1. Re2N (space group P63/mmc), (10-10) surface, 4.9 Å film: PBEsol theoretical energy band gap 0.00 eV
2. trigonal AlGa2Sb3(11-20) (space group P3m1, trigonal), 6.6 Å thin film: HSE06@PBE theoretical energy band gap 0.59 eV
3. In3AlGa2N6 (space group P31m): r2SCANh theoretical energy band gap 1.60 eV
4. monoclinic ReMoSe4 (space group Cm, monoclinic), atomically thin sheet, 2 layers thick: revPBE theoretical energy band gap 0.00 eV
5. WC-type MoN(11-20) (space group P-6m2, hexagonal), 8.5 Å thin film: LDA theoretical energy band gap 0.00 eV; vs experiment: bulk MoN (P63mc): band gap = 0 eV (a metal, no gap)
6. beta-Ga2O3(100), 6.0 Å thin film: GLLB-SC theoretical energy band gap 4.70 eV; vs experiment: bulk Ga2O3 (β, C2/m): optical gap = 4.7 eV (single crystal, (100) face, UV transmission)
7. monoclinic CsSbO2(001) (space group C2/c, monoclinic), 9.4 Å thin film: LAK theoretical energy band gap 2.77 eV
8. ZrTiH2 (space group Pm): vdW-DF-cx theoretical energy band gap 0.00 eV